Computed values

PET-MAD-S 1.6 (machine-learned potential) gives SrMg2Tl [P4/mmm] (remark: doubtful: it relaxed to a cell whose proportions differ from the given one's by over 8%) an elastic stiffness c44 of 23.90 GPa, an isotropic Poisson ratio (VRH) of 0.294, an isotropic aggregate VP of 3.136 km s⁻¹, a polycrystalline transverse sound velocity of 1.694 km s⁻¹ and a Debye temperature from elastic constants of 182.7 K.

PBE predicts that Ti3Ta3Al2C4 [P-3m1] (+0.8% (11-20) biaxial strain) has a unit-cell edge length c of 19.09 Å, a mass density of 8.223 g/cm^3, a mean nearest-neighbor separation of 2.277 Å, a distance from carbon to the closest atom in its first coordination shell of 2.088 Å, a distance from carbon to the furthest atom in its first coordination sphere of 2.237 Å and an out-of-plane strain ε⊥ for the (11-20) orientation of -0.375 %.

PBE gives InGaP2 [Cm] (at p = 1 GPa) a calculated lowest direct bandgap of 1.204 eV. In experiments on InGaP2 (alloy, F-43m) at ambient pressure, the band gap is 1.9 eV (295 K).

r2SCAN gives SnPdTe2S2 [P2/m] a ⟨d⟩ from the Sn site to its 6 NNs of 2.819 Å.

PBE gives TaNbC2 [P-6m2] (+0.8% (0001) biaxial strain) a lowest zone-center optical phonon frequency (negative if imaginary) of 199.6 1/cm.

PBE predicts that GaGe [F-43m] (on the lattice of SnGe) has a density of states within about 0.2 eV of the Fermi energy of 0.729 states/eV per atom and an average electron speed at the Fermi level of 6.159 10⁵ m/s.

PET-OMat-S (machine-learned potential) predicts that AlNbC2 [P3m1] has a formation enthalpy of 0.12 eV per atom.

EAM (force field) gives TaMo6 [Fmmm] (+1% [010] uniaxial strain) a V/N of 16.0 Å3/atom.

PBE gives Na2TaNbO6 [C2/c] a V/N of 14.0 Å3/atom.

PBE predicts that Cd2SSe [P4/mmm] (at p = 4 GPa) has a V/N of 21.0 Å3/atom.

PBE+U predicts that HgV2P4O14 [P-1] has a V/N of 13.1 Å3/atom. In the lab, HgV2P4O14 (P-1) shows a volume of 12.29 Å³/atom (diffraction).

rVV10 predicts that W2SeTe3 [P3m1] (+3.6% (0001) biaxial strain) has a length of lattice vector a of 3.661 Å, a unit-cell edge length c of 13.73 Å, a mass density of 8.642 g/cm^3, a mean nearest-neighbor separation of 2.734 Å, a distance from selenium to the closest atom in its first coordination shell of 2.638 Å and a distance from selenium to the furthest atom in its first coordination sphere of 2.638 Å.

PBEsol gives Li2TaNbO6 [R-3] (-1% [1-100] uniaxial strain) (remark: doubtful) an average electron effective mass of 0.60 m₀.

LAK gives In6P5As [C222] (+3% (001) biaxial strain) a calculated energy gap of 1.13 eV.

PET-OMat-S+D3(BJ) (machine-learned potential) gives 19H-SiC [P3m1] (+2% (10-10) biaxial strain) a V/N of 10.6 Å3/atom. Experiment gives unstrained SiC (P3m1) a volume of 10.34 Å³/atom (diffraction).

PBE+D3(BJ) predicts that SnSSe [Cm] (-1.2% (100) biaxial strain) has a ΔE vs. the undeformed cell of 1.740 meV per atom and a mean in-plane stress (negative in compression) of -0.962 GPa.

MS2 gives zinc blende BeSe [F-43m] (-1% [110] uniaxial strain) a calculated lowest direct bandgap of 5.164 eV. In experiments on unstrained BeSe (zincblende, F-43m), the smallest direct gap is 5.5 eV (direct gap at zone centre).

PBEsol predicts that BaPbTi2O6 [Amm2] (at 9 GPa) has a length of lattice vector a of 7.771 Å, a lattice constant b of 5.519 Å, a unit-cell edge length c of 5.529 Å, a mass density of 7.510 g/cm^3, a mean nearest-neighbor separation of 2.052 Å and a distance from lead to the closest atom in its first coordination shell of 2.572 Å.

LDA gives B4N3As [P-6m2] a formation enthalpy of 0.07 eV per atom.

LDA gives MgZnSn2O6 [R3] a formation enthalpy of -2.01 eV per atom.

PBE predicts that GePb5C5Sn [Cm] (+1% (001) biaxial strain) has a calculated energy gap of 0.00 eV.

PET-OMAD-S+D3(BJ) (machine-learned potential) predicts that wurtzite InN [P63mc] has a V/N of 15.2 Å3/atom. In experiments on it, the volume is 15.39 Å³/atom (diffraction).

MACE-MPA-0 (machine-learned potential) predicts that B20 RuGe (at p = 2 GPa) has a V/N of 14.5 Å3/atom.

SCAN predicts that Mg2CdCaO4 [Cm] has a harmonic mean of the directional hole effective masses of 2.527 m₀.